{"compound": "Hg3K2Se4", "space_group": "Pbcn", "method": "r2SCAN+rVV10", "formation energy from the elements [eV atom⁻¹]": -0.7}
{"compound": "MnK2Te2", "space_group": "Ibam", "method": "PBE", "formation energy from the elements [eV atom⁻¹]": -0.8}
{"compound": "CrMnCs2S4", "space_group": "C2", "method": "r2SCAN+rVV10", "formation energy from the elements [eV atom⁻¹]": -1.2}
{"compound": "AuCu I", "method": "PBE", "crystal density [g/cm^3]": 14.42, "energy above the convex hull of competing phases [meV/atom]": -20, "E_coh [eV atom⁻¹]": 3.34, "density of states at the Fermi energy [per eV per atom]": 0.30, "measured": "AuCu (tetra-auricupride, P4/mmm): density = 15.03 g/cm³"}
{"compound": "MgSO4", "space_group": "Cmcm", "method": "HSE06", "computed E_g [eV]": 7.6}
{"compound": "CaUF6", "space_group": "P21/m", "method": "r2SCAN+U", "volume per atom [Å³/atom]": 13}
{"compound": "AlScTlF7", "space_group": "P-1", "method": "r2SCAN+rVV10", "formation energy from the elements [eV atom⁻¹]": -3.7}
{"compound": "H3IO2", "space_group": "P1", "method": "r2SCAN+D4", "magnetic moment [μ_B/atom]": 0.0}
{"compound": "MnCoCuF6", "space_group": "P2_1", "method": "r2SCAN+U", "crystal density [g/cm^3]": 4.57, "energy above the convex hull of competing phases [meV/atom]": 57}
{"compound": "Au3BiF6", "space_group": "Im-3m", "method": "r2SCAN", "volume per atom [Å³/atom]": 30}
{"compound": "Ga3Mn", "space_group": "Pm-3m", "method": "r2SCAN", "largest site-resolved magnetic moment [Bohr magnetons]": 3.87, "magnetization [T]": 0.70, "abs((N_↑ − N_↓)/(N_↑ + N_↓)) at E_F [%]": 7, "energetic preference for ferromagnetism over the lowest-lying alternative ordering [meV per magnetic atom]": 15.3}
{"compound": "CrMoB4", "space_group": "P6_3mc", "method": "r2SCAN", "magnetic moment [μ_B/atom]": 0.0}
{"compound": "CaSbO2Br", "space_group": "P21/m", "method": "r2SCANh", "computed minimum direct energy gap [eV]": 4.77, "crystal density [g/cm^3]": 4.50, "energy above the convex hull of competing phases [meV/atom]": -42}
{"compound": "BiRhTb", "space_group": "P-62m", "method": "r2SCAN", "remark": "4f moments left out", "magnetic moment [μ_B/atom]": 0.0}
{"compound": "Gd2Al3Ge4", "space_group": "Cmce", "method": "r2SCAN", "remark": "the magnetic order is undecided", "largest site-resolved magnetic moment [Bohr magnetons]": 7.09, "magnetization [T]": 0.00, "abs((N_↑ − N_↓)/(N_↑ + N_↓)) at E_F [%]": 0.0, "energetic preference for ferromagnetism over the lowest-lying alternative ordering [meV per magnetic atom]": 0.0}
{"compound": "LaGdAu2", "space_group": "Fm-3m", "method": "r2SCAN", "volume per atom [Å³/atom]": 25}
{"compound": "NiLiF3", "space_group": "P1", "system": "transition: Curie", "method": "r2SCAN+rVV10 fit to orders, mean field", "mean-field estimate of the Curie point from J_ij fitted to spin-configuration energies [K]": 84}
{"compound": "scheelite-type calcium selenate", "method": "HSE06", "formation energy from the elements [eV atom⁻¹]": -1.7, "measured": "CaSeO4 (phase not stated): formation enthalpy = -265.25 kcal/mol (298 K)"}
{"compound": "PSOF7", "space_group": "P1", "system": "no spin", "method": "r2SCAN+D4", "computed minimum direct energy gap [eV]": 6.32}
{"compound": "USiO5", "space_group": "P4/n", "method": "r2SCAN", "magnetic moment [μ_B/atom]": 0.0}
{"compound": "CrMn3O4", "space_group": "P-42m", "method": "r2SCAN+U", "largest site-resolved magnetic moment [Bohr magnetons]": 4.05, "magnetization [T]": 0.12, "energetic preference for ferromagnetism over the lowest-lying alternative ordering [meV per magnetic atom]": -155.4}
{"compound": "NiK4P2", "space_group": "R-3m", "method": "r2SCAN+rVV10", "crystal density [g/cm^3]": 2.04, "energy above the convex hull of competing phases [meV/atom]": 32, "E_coh [eV atom⁻¹]": 2.63}
{"compound": "Fe2O(PO4)", "space_group": "I41md", "method": "r2SCAN+U", "largest site-resolved magnetic moment [Bohr magnetons]": 3.79, "magnetization [T]": 0.00, "energetic preference for ferromagnetism over the lowest-lying alternative ordering [meV per magnetic atom]": -52.9, "measured": "Fe2O(PO4) (Pnma): ordered moment = 4.22 μB (for Fe, the larger of two iron sites, at 12.1 K)"}
{"compound": "Cu4MnS4", "space_group": "I-42m", "method": "r2SCAN", "volume per atom [Å³/atom]": 17}